Simulation summary

formula & symmetry & observed & theory & atomic volume [Å³ per atom] \\
\hline
monoclinic ScCuNaCl$_5$ & C2/c & - & DFT (r2SCAN) & 24.1 \\
RhCuZn3 & Cmcm & - & DFT (r2SCAN) & 13.2 \\
ZrWMo14 & Cmmm & - & DFT (r2SCAN) & 15.9 \\
tetragonal Sb & I4$_1$/amd & Sb (R-3m): volume 30.21 Å³/atom (299 K, diffraction) & r2SCAN+rVV10 & 28.6 \\
Li2PaPuCl8 & P-1 & - & r2SCAN+rVV10 & 27.3 \\
MgZrPt2Bi2 & I-42d & - & DFT (r2SCAN) & 22.8 \\
Sr2PuHfO6 & C2/m & - & DFT (r2SCAN) & 14.7 \\
triclinic C$_7$H$_7$N$_5$O$_2$S & P$\bar{1}$ & volume 10.99 Å³/atom (296 K, diffraction) & r2SCAN+rVV10 & 10.2 \\
monoclinic Pr$_2$CeLaN$_4$ & P2/m & - & DFT (r2SCAN) & 17.5 \\
orthorhombic AlCuTi & Amm2 & - & DFT (r2SCAN) & 14.5 \\
monoclinic Pm$_2$Br$_5$ & P2$_1$/m & - & r2SCAN+rVV10 & 30.2 \\
orthorhombic AlRh$_6$Ti$_5$ & Immm & - & DFT (r2SCAN) & 14.5 \\
cubic GdRbFr$_2$F$_6$ & Fm$\bar{3}$m & - & DFT (r2SCAN) & 23.4 \\
triclinic C$_{10}$H$_{21}$ClCuN$_3$Si & P$\bar{1}$ & - & r2SCAN+rVV10 & 8.8 \\
FrAlH2 & Cmcm & - & DFT (r2SCAN) & 25.0 \\
Sc3AgC & R-3c & - & DFT (r2SCAN) & 18.2 \\
orthorhombic Pt$_2$Pd$_3$Mn$_3$ & Cmmm & - & DFT (r2SCAN) & 14.8 \\
rhombohedral SnIn$_2$ZnF$_6$ & R$\bar{3}$ & - & DFT (r2SCAN) & 16.0 \\
CaMg2Au4In & R-3m & - & DFT (r2SCAN) & 20.1 \\
monoclinic C$_{22}$H$_{13}$F & P2$_1$ & - & r2SCAN+rVV10 & 9.2 \\
rhombohedral Y$_4$PSe$_2$ & R$\bar{3}$m & - & r2SCAN+rVV10 & 25.3 \\
tetragonal CrTi$_4$Si$_3$ & I4/mcm & - & DFT (r2SCAN) & 14.5 \\
monoclinic Np$_2$LiCs$_2$S$_6$ & C2/m & - & r2SCAN+rVV10 & 30.1 \\
orthorhombic RhNi$_2$Ca$_2$Ge$_2$ & Pmma & - & DFT (r2SCAN) & 18.4 \\
tetragonal ZnRh$_2$Mn & P4/mmm & - & DFT (r2SCAN) & 13.5 \\
orthorhombic InIrZr & Pnma & - & DFT (r2SCAN) & 19.7 \\
trigonal SnAg$_2$Rb$_3$Cl$_9$ & P$\bar{3}$m1 & - & r2SCAN+rVV10 & 27.8 \\
tetragonal ZnAgMg$_4$ & I422 & - & DFT (r2SCAN) & 19.9 \\
monoclinic Ti$_3$CTe$_3$ & P2$_1$/m & - & DFT (r2SCAN) & 21.2 \\
Ca2LaNi9 & R-3m & - & DFT (r2SCAN) & 14.5 \\
monoclinic NpNa$_2$K$_2$O$_4$ & C2/m & - & DFT (r2SCAN) & 17.7 \\
rhombohedral AuCuPd$_2$Sc$_4$ & R$\bar{3}$m & - & DFT (r2SCAN) & 18.1 \\